Computed values

r2SCAN+rVV10 predicts that ordered Ge₀.₁₂₅Si₀.₈₇₅C [F-43m] has an E_form of -0.24 eV/atom.
DFT (PBEsol) gives Na3Er4CuPd24O32 [Imm2] an E_form of -1.12 eV/atom.
HSE06 hybrid DFT gives Li16Ca8Si7O28(O2)2 [I-42m] a volume of 10.5 Å^3/atom.
r2SCAN meta-GGA gives ordered NiGe₀.₂₅Si₀.₇₅ [Pm] a crystal density of 6.62 g/cc, a decomposition energy (negative if stable) of 23 meV/atom and a DOS at the Fermi level of 0.26 per eV per atom.
r2SCAN meta-GGA predicts that the Co₄Fe₃Ge (001) surface [P4/mmm] has a surface energy γ of 2.38 J/m2.
r2SCAN meta-GGA predicts that the (100) surface of In2AlN3 [Cmc21] has an E_vac − E_VBM of 5.29 eV.
r2SCAN meta-GGA gives ordered Mg₀.₉₃₇₅Zn₀.₀₆₂₅S [Im-3m] a r2SCAN electronic dielectric constant of 5.07.
r2SCAN meta-GGA predicts that S₉V₅ [Cm] has a crystal density of 3.60 g/cc, a decomposition energy (negative if stable) of 41 meV/atom, a cohesion energy of 4.65 eV/atom and a DOS at the Fermi level of 0.26 per eV per atom.
r2SCAN meta-GGA predicts that ordered AlSb₀.₅As₀.₅ [P-4m2] has a r2SCAN electronic dielectric constant of 9.36.
r2SCAN meta-GGA gives VCoRu3Al3 [R-3m] a modulus of rigidity of 125 GPa and a modulus of elasticity of 318 GPa.
As measured, O4VY (I41/amd) has a volume of 13.28 Å³/atom (diffraction). r2SCAN meta-GGA predicts that zircon-type O₄VY has a volume of 13.3 Å^3/atom.
In experiments on Fe5Si3 (P63/mcm), the volume is 11.58 Å³/atom (diffraction). r2SCAN meta-GGA gives Fe₅Si₃ [Cmmm] a volume of 10.4 Å^3/atom.
r2SCAN meta-GGA gives CoGaW₂ [P4/nmm] (remark: the magnetic order is undecided) a net magnetic moment μ of 0.54 Bohr magnetons per atom.
G0W0@r2SCAN (with r2SCAN's spin-orbit coupling added) predicts that ordered Mg₀.₅Zn₀.₅Se₂ [P2₁/c] has a calculated E_g^dir (G0W0+SOC) of 2.50 eV and a calculated energy of the minimum direct gap above E_g in G₀W₀ with SO coupling of 0.28 eV.
r2SCAN meta-GGA gives C₁₀Hf₁₅Pb₆ [C2/m] a calculated E_gap of 0.00 eV.
r2SCAN+rVV10 gives ordered Mg₀.₅Hg₀.₅Te [R-3m] a crystal density of 7.32 g/cc, a decomposition energy (negative if stable) of 147 meV/atom, a cohesion energy of 2.34 eV/atom and a DOS at the Fermi level of 0.46 per eV per atom.
r2SCAN meta-GGA predicts that Ge₂O₆Sn [P4₂/mnm] has a crystal density of 6.51 g/cc, a decomposition energy (negative if stable) of 36 meV/atom and a cohesion energy of 4.92 eV/atom.
r2SCAN, with faces that a learned potential relaxed and DFT didn't gives Fe9Co4Zn12 [I4/mmm] a 5 nm particle formation energy from slabs optimized with a machine learning potential rather than DFT of 0.158 eV/atom.
r2SCAN+DMFT at 600 K with a fixed double counting gives AlFeHf [Imma] (double counting: fixed, kelvin: 600, wavelength: 633) a band gap in the paramagnetic state (DMFT optics) of 0.0 eV, a 633 nm optical reflectivity within DMFT of 60 %, a DMFT absorption coefficient at 633 nm of 74.2 per μm, a DMFT optical conductivity integrated up to 0.5 eV, normalized to the band-structure value of 88 %, an α_sol (flat metal surface, DMFT) of 39 % and a daylight transmittance of a 10 nm film of the metal from dynamical mean-field theory of 24 %.
r2SCAN meta-GGA predicts that BaBe₂O₄Zn [P-62c] has an E_form of -2.58 eV/atom.
HSE06, as a correction to r2SCAN+rVV10 gives the (100) surface of SrH2S4 [P21] an ionization energy of the lowest-energy surface (HSE06) of 5.47 eV and an electron affinity (EA) from the HSE06 hybrid functional of 2.70 eV.
r2SCAN meta-GGA gives Sc6(CN2)3N4 [C2/m] a calculated E_g (direct) of 1.31 eV.
r2SCAN+rVV10 gives the Ac₂BaGeSe₂ (103) surface [Pmmn] a WF of 2.92 eV.
r2SCAN meta-GGA gives Li4MoFe8 [I4/m] a bulk modulus B of 70 GPa.